First-principles data

| Formula | Symmetry | Method | Remark | V/N [A^3/atom] | lab value |
|---|---|---|---|---|---|
| B1 silver(I) bromide | - | DFT (LDA) | - | 21.8 | volume 24.07 Å³/atom (diffraction) |
| AsGa4In2P3Sb2 | C2 | DFT-PBEsol | - | 24.9 | - |
| Cr3Si-type PtTa3 | - | DFT (LDA) | - | 16.7 | - |
| Sr2EuCaMg2 | I4/mmm | DFT-HSE06 | not the ground state | 40.9 | - |
| MoPt2Ru4Ta | I4/mmm | DFT-r2SCAN | - | 14.5 | - |
| MgPt2Si2 | C2/m | DFT-PBEsol | - | 16.4 | - |
| Au2In2PbSb | R3m | r2SCAN-L | - | 26.4 | - |
| InBi2Te | P-1 | DFT-PBEsol | - | 32.3 | - |